Computed values

formula & space group & system & expt. & theory & remark & work function [eV] \\
\hline
Co$_3$Cu$_2$(001) slab & C2/m, monoclinic & 11.8 Å film & - & GGA-PBEsol & - & 4.47 \\
Fe4Co & - & (100) film, about 11 Å thick ({211} on the underlying cubic axes), with Ru for the outermost Fe & - & GGA-PBE & - & 4.70 \\
ordered SiAs$_{0.5}$P$_{0.5}$ & - & Ge at the As position (GeAs) (site 2 of 3) in a sheet, 11.1% Ge & - & GGA-PBE & - & 5.51 \\
MnGaGe(100) slab & P4/nmm, tetragonal & 5.9 Å film & - & r²SCAN & - & 4.55 \\
ε-FeSi(001) slab & - & 11.1 Å film & - & r²SCAN & - & 4.34 \\
AgInSe2 & P4/nmm & (100) surface, 5.9 Å film & - & WC & - & 4.78 \\
L12 CeAl$_3$(111) slab & - & 9.9 Å film & - & GGA-PBEsol & - & 3.47 \\
Ta$_4$RuNi(100) slab & I422, tetragonal & 12.5 Å film & - & GGA-PBE & - & 4.02 \\
NiAs-type CrTe(11$\bar{2}$0) slab & - & 4.0 Å film & - & HSE & doubtful: this k-mesh is coarse for a metal & 4.50 \\
B20 CoSi & P213 & (001) surface, 4.4 Å film & CoSi (P213): work function 4.87 eV (polycrystal) & WC & - & 4.61 \\
Li$_4$NiPdAs$_4$(100) slab & C2/m, monoclinic & 6.3 Å film & - & r²SCAN & - & 3.31 \\
delafossite PdCoO$_2$(11$\bar{2}$0) slab & R$\bar{3}$m, rhombohedral & 5.7 Å film & PdCoO2 (R-3m): work function 7.8 eV (single crystal, (0001) face, scanning tunnelling microscopy) & GGA-PBE & - & 4.80 \\
bcc Fe(110) slab & Im$\bar{3}$m, cubic & 9.9 Å film & work function 5.05 eV (bcc, single crystal, (110) face) & RPBE & - & 4.65 \\
Al$_2$Cu & - & slab model of the (110) surface, about 8 Å thick, with Sn for the outermost Al & - & GGA-PBE & - & 4.18 \\
VNbO$_4$(100) slab & P$\bar{4}$2$_1$m, tetragonal & 9.4 Å film & - & GGA-PBEsol & - & 5.28 \\
VSe & P63/mmc & (11-20) surface, 3.6 Å film & - & r2SCAN+rVV10 & not the ground state; doubtful & 4.40 \\
OsPtO$_4$(010) slab & Cmmm, orthorhombic & 9.7 Å film & - & RPBE & - & 5.99 \\
Sn(001) slab & Cmce, orthorhombic & 12.9 Å film & Sn (γ): work function 4.28 eV (photoelectric threshold) & GGA-PBE & - & 4.00 \\
Pt$_2$NiCd(010) slab & C2/m, monoclinic & 6.9 Å film & - & LDA & - & 4.91 \\
VSe$_2$ & P$\bar{3}$m1, trigonal & two-dimensional (2D) nanosheet, 1 layer & VSe2 (P-3m1): work function 5 eV (film, 1 layer, 300 K, synchrotron photoemission) & LDA & not the ground state & 5.28 \\
NiMn & R-3m & (10-10) surface, 7.7 Å film & - & r²SCAN & doubtful & 4.63 \\
CoPt & - & (001) film, about 9 Å thick ({10-10} on the underlying hexagonal axes), with Fe for the outermost Pt & - & GGA-PBEsol & - & 4.87 \\
TaGe2 & Fddd & (001) surface, 4.4 Å film & - & GGA-PBEsol & - & 4.36 \\
PtNi$_2$(10$\bar{1}$1) slab & P$\bar{3}$m1, trigonal & 4.3 Å film & - & GGA-PBEsol & - & 5.25 \\
VS$_2$ & P$\bar{3}$m1, trigonal & two-dimensional (2D) nanosheet, 2 layers & - & r²SCAN & - & 5.62 \\
TiNbInC & P-6m2 & (11-20) surface, 4.7 Å film & - & GGA-PBEsol & - & 3.87 \\
AgCuNiSn(100) slab & Pmn2$_1$, orthorhombic & 8.9 Å film & - & GGA-PBE & - & 4.46 \\
AgCu$_2$Sn(001) slab & Cmcm, orthorhombic & 6.6 Å film & - & GGA-PBEsol & - & 4.60 \\
B11 TiCu(001) slab & - & 5.9 Å film & - & GGA-PBEsol & - & 4.19 \\
HfWO$_4$(010) slab & Cmmm, orthorhombic & 13.9 Å film & - & GGA-PBEsol & - & 3.63 \\
BiSbTe$_3$ & - & neutral Sb vacancy (VSb) in a sheet, 20-atom cell & - & HSE & doubtful: the cell, or its vacuum, may be too small for this result & 5.39 \\
rock-salt ZrN(110) slab & Fm$\bar{3}$m, cubic & 8.1 Å film & ZrN (Fm-3m): work function 3.9 eV & GGA-PBE & - & 2.94 \\